Calculated properties

Calculations on PrMnSi<sub>2</sub> in Cmcm with DFT-r2SCAN (remark: 4f moments left out) yield a largest atomic moment of 3.31 μB, a magnetisation of 0.00 T, a size of the spin polarisation at Fermi level of 0.00 % and a lead of parallel spins over the best other order of -42 meV per magnetic atom. Measurements on it find an ordered moment of 2.35 μB (for Mn, 2 K, neutron powder diffraction) and a saturation moment per atom of 1 μB (powder, in a saturating field, 4.2 K, magnetisation extrapolated to infinite field). Calculations on Li<sub>2</sub>CoTi<sub>4</sub>O<sub>4</sub>(PO<sub>4</sub>)<sub>4</sub> in P1 with r2SCAN+U (remark: the magnetic order is undecided) yield a largest atomic moment of 2.60 μB, a magnetisation of 0.10 T and a lead of parallel spins over the best other order of 0.0 meV per magnetic atom. With HSEsol, we obtain for Sn<sub>11</sub>RuO<sub>24</sub> in Pmmm a largest atomic moment of 1.20 μB, a magnetisation of 0.00 T and a lead of parallel spins over the best other order of -3 meV per magnetic atom. With r2SCANh, we obtain for Pb<sub>8</sub>CrZr<sub>7</sub>O<sub>24</sub> in Pm-3m a largest atomic moment of 1.73 μB and a magnetisation of 0.04 T. Calculations on Y<sub>4</sub>CoTe in Pnma with r2SCAN+rVV10 yield a largest atomic moment of 1.26 μB, a magnetisation of 0.00 T, a size of the spin polarisation at Fermi level of 0.00 % and a lead of parallel spins over the best other order of -44 meV per magnetic atom. Calculations on LaScSb in I4/mmm with DFT-r2SCAN yield a largest atomic moment of 0.66 μB, a magnetisation of 0.24 T, a size of the spin polarisation at Fermi level of 28 % and a lead of parallel spins over the best other order of 7 meV per magnetic atom. Calculations on Zr<sub>10</sub>Al<sub>6</sub>O in P-31m with DFT-r2SCAN yield a largest atomic moment of 0.24 μB, a magnetisation of 0.00 T, a size of the spin polarisation at Fermi level of 0.00 % and a lead of parallel spins over the best other order of -5 meV per magnetic atom. Calculations on TlCr3S5 in C2/m with r2SCAN+rVV10 yield a largest atomic moment of 2.73 μB, a magnetisation of 0.00 T and a lead of parallel spins over the best other order of -21 meV per magnetic atom.